Compound & Space group & System & Functional & Remark & Result & measured \\
\hline
Ti7V2Sn2C8 & P-3m1 & - & r2SCAN & - & volume 12 Å³ per atom & - \\
Al1 H1 O4 Te1 & P21/m & - & r²SCAN+D4 & - & density 4.72 g/cm³ & - \\
Co3 Ir2 Os1 & P-62m & - & r2SCAN & - & largest atomic moment 1.92 μB; magnetisation 0.00 T; size of the spin polarisation at Fermi level 0.00 %; lead of parallel spins over the best other order -53.8 meV per magnetic atom & - \\
Bi1 La3 O7 & Cmcm & - & HSE06 & - & computed least direct gap 2.99 eV; computed band gap with spin-orbit coupling 2.76 eV & - \\
Ca1 O3 Po1 & R-3 & - & HSE06 & - & computed least direct gap 3.85 eV & - \\
Bi1 Ca6 Cu6 P4 Sb1 & Amm2 & - & r²SCANh & - & energy of formation -0.9 eV per atom & - \\
In3 Sb4 Se3 & P-3m1 & - & HSE06 & - & computed least direct gap 0.48 eV; computed band gap with spin-orbit coupling 0.35 eV & - \\
As6 Hg1 Si3 Zn2 & C2 & - & r2SCAN & - & electronic permittivity by r2SCAN 12.27 & - \\
La3 Li1 Sn1 Te3 & P21/m & - & r2SCAN & - & energy of formation -1.5 eV per atom & - \\
TmAgSe2 & Pnma & start: r²SCAN, carriers: holes & G0W0 from r²SCAN, with spin-orbit coupling where it matters, at 300 K & without spin-orbit coupling & density-of-states mass of the holes by G0W0 1.50 mₑ & - \\
Ir5Si3 & Pbam & - & r2SCAN & - & volume 14 Å³ per atom & - \\
(210)-oriented L10 PtHg surface & - & - & r2SCAN & - & work function 4.6 eV & - \\
As12 Be1 Cd7 P4 Si7 Sn1 & P1 & - & B3LYP & - & net moment 0.0 μB per atom & - \\
F6 Fe1 Na1 Rb2 & Fm-3m & - & r²SCAN+U & - & bulk modulus 48 GPa & - \\
Cr1 O4 V2 & P1 & - & r2SCAN & - & energy of formation -2.4 eV per atom & - \\
Ca1 K1 Sr1 Te4 Y1 & R3m & - & r²SCAN+rVV10 & - & energy of formation -1.7 eV per atom & - \\
Hf1 N2 Ti1 & P63/mmc & neutral V_N defect & r2SCAN & - & change of the net moment by a vacancy 0.00 μB & - \\
Ca1 Mg1 Pb1 Te3 & P3m1 & - & r²SCAN+rVV10 & - & volume 31 Å³ per atom & - \\
KYbP2O7·2H2O & P21/c & - & r2SCAN & the magnetic order is undecided & largest atomic moment 0.96 μB; magnetisation 0.06 T; lead of parallel spins over the best other order 0.0 meV per magnetic atom & - \\
Ba1 Pt1 Sb1 & P-6m2 & - & r²SCAN+rVV10 & - & shear modulus 25 GPa; Young's modulus 67 GPa & - \\
Mn16 S15 Te1 & I-43m & - & HSE06 & - & energy of formation -1.2 eV per atom & - \\
fergusonite LaNbO4 & C2/c & - & HSE06 & - & computed band gap 5.4 eV & optical gap 4.35 eV (from a fit that allows for excitons, at an unstated temperature, by diffuse reflectance, on a powder) \\
O9 P2 V2 & Pbcn & - & HSE06 & - & computed least direct gap 3.63 eV & - \\
(010)-oriented Hf1 O4 Zr1 surface & P2/c & - & r2SCAN & - & adsorption energy of whole H2 in r2SCAN -0.15 eV & - \\